DFT results

TiW2CN2 [P3m1] (at 2 GPa) was studied in r2SCAN, where its volume equals 12.1 Å³ per atom.
B1-molybdenum mononitride [Fm-3m, cubic] was studied in PBEsol, where its density of states within about 0.2 eV of the Fermi level equals 0.802 states/eV per atom and its mean Fermi velocity equals 6.406 10⁵ m/s.
Within r2SCAN, L10 ZnPd (remark: doubtful; without LO-TO splitting) is found to have a highest zone-center phonon frequency of 204 cm⁻¹.
α-vanadium pentoxide was studied in PBEsol, where its calculated smallest direct gap equals 1.954 eV. When V2O5 (Pmmn) is measured, the smallest direct gap is 2.3 eV (powder, diffuse reflectance).
A 2D slab of Ti<sub>2</sub>Hf<sub>2</sub>S<sub>4</sub>TeSe<sub>3</sub> (-0.75% uniaxial strain along a shortest lattice vector) was studied in revPBE (remark: doubtful: the gap is so narrow that the bands may be crossed or inverted), where its calculated smallest direct gap equals 0.037 eV.
Within PET-OMAD-S (machine-learned potential), GeSnO3 [Pm-3m] is found to have a shear modulus (Hill average) of 68.61 GPa, a Young's modulus (Hill average) of 181.1 GPa, an elastic constant C11 of 306.9 GPa, an elastic constant C12 of 97.88 GPa and an elastic constant C44 of 51.44 GPa.
A 2D slab of silicon phosphide (-2% biaxial strain in its plane) was studied in HSE06@PBE, where its ionization potential equals 6.14 eV.
Within PBE, AlCo<sub>4</sub>Ta [P-3m1, trigonal] (spins ferromagnetic) is found to have a volume of 12.2 Å³ per atom.
Within MACE-MPA-0 (machine-learned potential), GaInP<sub>2</sub> [P3m1, trigonal] (-1.6% biaxial strain in the (0001) plane) is found to have a volume of 23.3 Å³ per atom.
Within PET-OMAD-S (machine-learned potential), Al<sub>2</sub>GaSb<sub>3</sub> [P3m1, trigonal] (+2.4% uniaxial strain along [0001]) (remark: without LO-TO splitting) is found to have a highest zone-center phonon frequency of 309 cm⁻¹.
Within PBEsol, Ag3Sn [Pm-3m] (remark: doubtful) is found to have a mean Fermi velocity of 11.31 10⁵ m/s.
Within r2SCAN, Nb<sub>2</sub>CN [P4/mmm, tetragonal] (+3% uniaxial strain along [100]) is found to have a lattice constant c of 4.428 Å, a density of 7.901 g/cm³, a mean distance to the nearest neighbour of 2.214 Å, a shortest distance from N to its first shell of neighbours of 2.214 Å, a longest distance from N to its first shell of neighbours of 2.243 Å and a mean transverse strain of -0.799 %.